First-principles data

Q: What does DFT-r2SCAN give for Fe4TmSi2 in Pnnm?
A: The density is 7.64 g/cm³, the energy above competing phases is 12 meV/atom and the states at Fermi level is 0.41 per eV per atom.

Q: What does DFT-r2SCAN give for Mg3B5C in P-6m2?
A: The density is 2.81 g/cm³, the cohesive energy is 4.97 eV/atom and the states at Fermi level is 0.164 per eV per atom.

Task: estimate the DFT-r2SCAN result for ordered BeGe0.5Si0.5N2 in I-42m.
Answer: density 4.16 g/cm³, energy above competing phases 5 meV/atom and cohesive energy 5.49 eV/atom

Q: What does DFT-r2SCAN give for NbCuRb2Te4 in Pca21?
A: The density is 4.51 g/cm³, the energy above competing phases is 17 meV/atom and the cohesive energy is 3.40 eV/atom.

Task: estimate the DFT-r2SCAN result for LiSi2As3 in Cmc21.
Answer: density 3.68 g/cm³, energy above competing phases 28 meV/atom and cohesive energy 3.52 eV/atom

Task: estimate the DFT-r2SCAN result for trithallium phosphate (Tl3PO4) in P63.
Answer: density 7.34 g/cm³, energy above competing phases -190 meV/atom and cohesive energy 4.31 eV/atom

Q: What does r²SCAN+rVV10 give for magnesium monosulfide (MgS) in F-43m?
A: The density is 2.08 g/cm³ and the cohesive energy is 4.09 eV/atom.
As measured, MgS (Fm-3m) has a cohesive energy of 4.04 eV per atom (with the zero-point energy taken out). As measured, MgS (NaCl type, Fm-3m) has a density of 2.66 g/cm³.

Q: What does DFT-r2SCAN give for NiKF5 in Pna21 (spin polarization neglected)?
A: The density is 3.24 g/cm³ and the cohesive energy is 3.57 eV/atom.

Q: What does r²SCAN+rVV10 give for ordered CsW1.5Mo1.5Te1.5Se1.5 in P-6?
A: The density is 7.41 g/cm³, the energy above competing phases is 14 meV/atom and the cohesive energy is 4.93 eV/atom.

Task: estimate the DFT-r2SCAN result for KNbO3 in Cc.
Answer: density 4.00 g/cm³, energy above competing phases 59 meV/atom and cohesive energy 5.88 eV/atom
When KNbO3 (Amm2) is measured, the density is 4.64 g/cm³ (298 K).

Q: What does r²SCAN+D4 give for hafnium(IV) selenite (Hf(SeO3)2) in P-3?
A: The density is 5.24 g/cm³ and the energy above competing phases is 30 meV/atom.

Q: What does DFT-PBEsol give for Zn2Ru2Tc2Nb3 in I4/mmm?
A: The density is 10.02 g/cm³, the energy above competing phases is 3 meV/atom and the states at Fermi level is 0.50 per eV per atom.

Q: What does DFT-r2SCAN give for Ru2Ba4O9 in P63/mmc?
A: The density is 5.90 g/cm³ and the cohesive energy is 5.36 eV/atom.

Task: estimate the DFT-r2SCAN result for Sr2AgSc2Ge2VO12 in I41/acd.
Answer: density 4.83 g/cm³, energy above competing phases 18 meV/atom and cohesive energy 5.77 eV/atom

Q: What does DFT-r2SCAN give for YSiHBrF3 in Pm?
A: The density is 3.44 g/cm³, the energy above competing phases is 89 meV/atom and the cohesive energy is 4.80 eV/atom.

Q: What does r²SCAN+rVV10 give for Cs2TeSe2 in Cmc21?
A: The density is 4.76 g/cm³, the energy above competing phases is -58 meV/atom and the cohesive energy is 2.93 eV/atom.

Task: estimate the DFT-PBEsol result for ThAl2Ba3O8 in P21.
Answer: density 6.46 g/cm³ and energy above competing phases 26 meV/atom

Q: What does DFT-r2SCAN give for Cd3NbZr2 in P4/mmm?
A: The density is 8.00 g/cm³, the energy above competing phases is 68 meV/atom, the cohesive energy is 3.56 eV/atom and the states at Fermi level is 0.46 per eV per atom.

Q: What does DFT-r2SCAN give for Ti4B4CO in R3m?
A: The density is 4.79 g/cm³, the energy above competing phases is 30 meV/atom, the cohesive energy is 6.80 eV/atom and the states at Fermi level is 0.20 per eV per atom.

Q: What does DFT-r2SCAN give for TlAsO3 in P21/c?
A: The density is 6.12 g/cm³, the energy above competing phases is 41 meV/atom and the cohesive energy is 3.91 eV/atom.

Q: What does DFT-r2SCAN give for Ta3C2 in P-3m1?
A: The density is 14.75 g/cm³, the energy above competing phases is 24 meV/atom, the cohesive energy is 8.51 eV/atom and the states at Fermi level is 0.27 per eV per atom.

Task: estimate the r²SCAN+rVV10 result for ordered CsBr0.5Cl2.5 in P21/m.
Answer: density 3.26 g/cm³, energy above competing phases 6 meV/atom and cohesive energy 2.53 eV/atom

Task: estimate the DFT-r2SCAN result for Hg3Au2 in P4132.
Answer: density 15.83 g/cm³, energy above competing phases 119 meV/atom, cohesive energy 1.55 eV/atom and states at Fermi level 0.33 per eV per atom
As measured, Hg3Au2 (gold amalgam, isometric) has a density of 15.47 g/cm³.

Q: What does r²SCAN+U give for TaCuSr2O6 in I4/m?
A: The density is 7.02 g/cm³.